Calculated properties

## CoAl₇ [P-6m2]
rSCAN results
magnetic moment: 0.09 μB per atom

## 211 MAX phase vanadium aluminum carbide
DFT-PBEsol results
volume: 11.7 Å³ per atom

## Lu₂CdS₄ [Fd-3m]
HSE06@PBE results
calculated band gap: 2.17 eV
measured: band gap 2.5 eV (powder, 300 K, optical)

## InGaO₃ [R3c]
DFT-PBEsol results
electron effective mass: 0.18 electron masses